alpha-Si3N4 [P31c] | HSE | calculated least direct gap: 6.20 eV [expt.: optical gap 5.6 eV (powder, diffuse reflectance edge)]
Sc3SnSb2 [Cmcm, orthorhombic] | r²SCAN | volume: 24.9 Å³ per atom
BiCdO3 [R3, rhombohedral] | r²SCAN | net magnetic moment: 0.00 μB per atom
Nb2W3 [I4/mmm] | r2SCAN+rVV10, for the best-conducting or the mean polarisation (remark: above a zero of ε1 at 2.29 eV that is too damped to count) | energy of the lowest plasmon for the best-conducting or the mean polarisation: 14.85 eV
CaZnBi2 [P4/nmm], (101) surface | r²SCAN | surface energy: 0.39 J/m²
Sc2O [I41/amd] | r²SCAN | volume: 15.5 Å³ per atom
AgAlO2 [Pna21, orthorhombic] | HSE | lattice thermal conductivity along a at 300 K by the Boltzmann equation in HSE06: 1.88 W/(m K) | lattice thermal conductivity along b at 300 K by the Boltzmann equation in HSE06: 2.20 W/(m K) | lattice thermal conductivity along c at 300 K by the Boltzmann equation in HSE06: 2.16 W/(m K) | free path beyond which half of the heat is carried at 300 K by the Boltzmann equation in HSE06: 14.7 nm | mean lattice thermal conductivity with one isotope of each element at 300 K by the Boltzmann equation in HSE06: 2.09 W/(m K) | share of the heat-carrying phonons' scattering that is by four-phonon collisions at 300 K by the Boltzmann equation in HSE06: 30.3 %
Ni3RhGa4 [P4/mmm, tetragonal], (111) slab, spin polarization neglected | r²SCAN | work function: 4.77 eV